## Li$_{3}$SbO$_{4}$ (P2/c), (010) surface plane, thickness t = 12.2 Å
PBEsol+D3(BJ) results
calculated VBM–CBM gap: 1.93 eV

## Ti$_{4}$Al$_{5}$ (I4/mmm)
HISS results
calculated VBM–CBM gap: 0.00 eV

## Ta$_{2}$NbMo$_{8}$ (C2/m), (100) surface plane, thickness t = 7.8 Å
DFT-HSE06 results
calculated VBM–CBM gap: 0.00 eV

## Co$_{3}$PtNi$_{2}$, slab cut parallel to the (100) plane, ≈11-Å-thick layer with the outermost Ni substituted by Fe, indices in the ordered crystal's lattice basis
DFT-HSE06 results
calculated VBM–CBM gap: 0.00 eV

## Zr2Ir2Cu2AlGa (P-4m2)
DFT-r2SCAN results
calculated VBM–CBM gap: 0.00 eV

## CuBiO3 (P21/c), (001) surface, 12.6 Å film
HISS results
calculated VBM–CBM gap: 2.33 eV

## Rb$_{2}$AgNbS$_{4}$ (Fddd), (010) surface plane, thickness t = 13.5 Å
HISS+SOC results
calculated VBM–CBM gap: 3.02 eV

## Y$_{3}$Sb$_{2}$Se (P$\bar{3}$m1)
HISS+SOC results
calculated VBM–CBM gap: 0.00 eV

## W$_{2}$MoGe$_{2}$Si$_{4}$ (I4mm), (110) surface plane, thickness t = 6.9 Å
DFT-HSE06 results
calculated VBM–CBM gap: 0.00 eV

## Ge$_{4}$Si (C2/m), (100) surface plane, 11.5 Å layer with hydrogen surface passivation
HSE06@PBE results
calculated VBM–CBM gap: 1.57 eV
experiment: bulk Ge0.8Si0.2 (diamond, random alloy, Fd-3m): band gap = 0.85 eV (300 K)

## In$_{4}$GaAs$_{5}$ (I$\bar{4}$m2)
DFT-HSE06 results
calculated VBM–CBM gap: 0.43 eV
experiment: In0.8Ga0.2As (alloy, zinc blende, F-43m): band gap = 0.56 eV (film, 77 K, photoluminescence)

## AlB2-type BaGa$_{2}$ (P6/mmm), (11$\bar{2}$0) surface plane, thickness t = 13.1 Å
vdW-DF-cx results
calculated VBM–CBM gap: 0.00 eV

## W$_{2}$Mo$_{3}$S$_{6}$Se$_{4}$ (Cm)
rev-vdW-DF2 results
calculated VBM–CBM gap: 0.88 eV

## HfPd6Zn5 (Cmmm), (010) surface, 18.1 Å film
HSE12 results
calculated VBM–CBM gap: 0.00 eV

## Ru3PtGa4 (R-3m)
DFT-r2SCAN results
calculated VBM–CBM gap: 0.00 eV

## NiO$_{2}$F (C222$_{1}$), (110) surface plane, thickness t = 4.0 Å
DFT-HSE06 results
remark: doubtful
calculated VBM–CBM gap: 1.32 eV